Computed values

| Crystal | Symmetry | Case | observed | Functional | ΔHf [eV per atom] |
|---|---|---|---|---|---|
| MnO₄SiV | #62 | - | - | r2SCAN+U | -2.57 |
| Pd8Si | Cmcm | - | - | r²SCAN | -0.28 |
| AlCa₂F₇ | #62 | - | - | r²SCAN | -4.09 |
| Cu₂O₂Zn | #19 | - | - | r2SCAN+rVV10 | -0.82 |
| Cl₅IrNi | #147 | - | - | r2SCAN+U+rVV10 | -0.84 |
| Ga₂Pt₂Te₅ | #194 | - | - | r2SCAN+rVV10 | -0.32 |
| rutile manganese dioxide | - | - | formation enthalpy -520 kJ/mol (298 K, Kubaschewski thermochemical tables) | HSE | -1.63 |
| BiO₃Ti | #92 | - | - | r2SCAN+U+rVV10 | -2.40 |
| BCoMnO₅ | #14 | - | - | r2SCAN+U | -1.84 |
| Ti5FePd14 | P4/m | - | - | r²SCAN | -0.60 |
| BiAuSe2 | C2/m | - | - | r2SCAN+rVV10 | -0.14 |
| Ca₇O₁₂Ru₂ | #155 | - | - | HSE | -2.40 |
| GeHfRu₂ | #225 | - | - | r²SCAN | -0.69 |
| Sr3GaO2 | Pmmn | - | - | r²SCAN | -2.09 |
| MoNSc₂ | #123 | - | - | r²SCAN | -1.07 |
| GaSb₂Sc | #62 | - | - | r2SCAN+rVV10 | -0.45 |
| CNb₈ | #123 | - | - | r²SCAN | -0.13 |
| MnSc2N3 | C2/m | - | - | r²SCAN | -1.61 |
| Ba₄Gd₃O₁₅Y₅ | #6 | - | - | r²SCAN | -3.42 |
| CaMo₂O₆ | #62 | spin-paired calculation | - | r²SCAN | -2.44 |
| CaNiO₄Sc | #13 | - | - | r2SCAN+U | -2.68 |
| lanthanum oxide | #166 | - | La2O3 (A-type hexagonal, P-3m1): formation enthalpy -1793.7 kJ/mol | r²SCAN | -3.46 |
| CCrFe₂Nb₃ | #227 | - | - | r²SCAN | -0.20 |
| Mn₃RuSi | #129 | - | - | r²SCAN | -0.32 |
| CaCoCrWSe6 | P1 | - | - | r²SCAN | -0.85 |
| GdZrO4 | P21/c | - | - | r²SCAN | -3.33 |
| CoFe3V2O10 | C2 | - | - | r2SCAN+U | -1.91 |
| GePd₆Sn₂ | #174 | - | - | r²SCAN | -0.50 |
| O₅WZn₂ | #20 | - | - | r²SCAN | -1.94 |
| O₁₃Sb₂Zr₄ | #15 | - | - | r²SCAN | -2.87 |
| Na3Cu3O4 | C2/m | - | - | r2SCAN+U | -1.14 |
| AgIn₂SbTe₂ | #119 | - | - | r2SCAN+rVV10 | -0.28 |